Formula	Space group	Case	Method	Remark	Result	measured
PtPdCu6	P4/mmm, #123	neutral Pt vacancy (V(Pt)), 32-atom cell, from the pure elements	DFT-r2SCAN	-	energy of formation 1.99 eV	-
ErFe2Si2	I4/mmm, #139	neutral Er vacancy (V(Er)), 25-atom cell	DFT-PBEsol	-	mean outward displacement of first-shell atoms from the defect site -0.007 Å; largest displacement magnitude among host-lattice atoms 0.025 Å	-
Cs3RbK2Sb2	P3m1	Ba substituting for K (site 1 of 2), 1 in 8	r2SCAN+D4	doubtful: it includes the strain energy of another functional's geometry	substitutional energy -0.40 eV	-
Hf2Ti2BiSb	I4mm, #107	-	SevenNet-0 (machine-learned potential)	-	enthalpy of formation -0.38 eV/atom	-
Rh2O3(II)	-	(100) facet, 3.6 Å film	DFT-HSE06	-	valence band maximum below the vacuum level 5.35 eV	-
BeGeN2	Pna21, #33	(010) facet, 14.8 Å film	DFT-r2SCAN	-	E_vac − E_CBM 3.25 eV	-
tellurantimony (Sb2Te3)	-	Sb-site Ni (Ni(Sb)), 1 in 14	rVV10	-	net spin magnetization integrated over the cell 1.074 μ_B; largest atomic spin magnetic moment 0.608 μ_B	-
Pd3AgCu2	P-3m1, #164	(10-10) facet, 7.1 Å film	DFT-HSE06	-	E_vac − EF 4.80 eV	-
orthorhombic MgGeN2	-	-	DFT-r2SCAN	-	lattice parameter a 5.499 Å; b 6.602 Å; unit-cell parameter c 5.171 Å	a = 5.502, b = 6.625, c = 5.184 Å (293 K, powder XRD, on the paper's own axes)
TlSe-type InGaTe2	I4/mcm	Si substituting for Ga, 1 in 8	OFR2	doubtful: it includes the strain energy of another functional's geometry	substitutional energy 1.19 eV	-
D019 MoIr3	-	-	r2SCAN+rVV10	-	mean density of states in a window of roughly ±0.4 eV centred on EF 0.586 states/eV per atom	-
YMnSi	Pnma	neutral Si-on-Mn antisite, 24-atom cell, from the pure elements	DFT-r2SCAN	-	energy of formation 0.44 eV	-
LaSF	P-6m2, #187	F-site Se (Se(F)), 1 in 18	DFT-HSE06	-	calculated maximum gap around the Fermi energy 1.384 eV; net spin magnetization integrated over the cell 1 μ_B; largest atomic spin magnetic moment 0.367 μ_B	undoped LaSF (P4/nmm): band gap = 2.71 eV (powder, diffuse reflectance)
MgPtCu4	F-43m, #216	-	BEEF-vdW	-	mean density of states in a window of roughly ±0.4 eV centred on EF 0.356 states/eV per atom	-
BaAu3Si	I4mm, #107	neutral Au vacancy (V(Au)) (9-fold site), 25-atom cell	vdW-DF-C09	-	mean density of states in a window of roughly ±0.4 eV centred on EF 0.381 states/eV per atom	-
Sr2MnS2F2	P-4m2, #115	Mn-site Cr (Cr(Mn)), 1 in 4	DFT-r2SCAN	-	lattice parameter a 3.942 Å; unit-cell parameter c 8.780 Å; ⟨dNN⟩ (dopant site, 4-fold coordination) 2.405 Å; relative change in mean atomic volume -0.293 %	-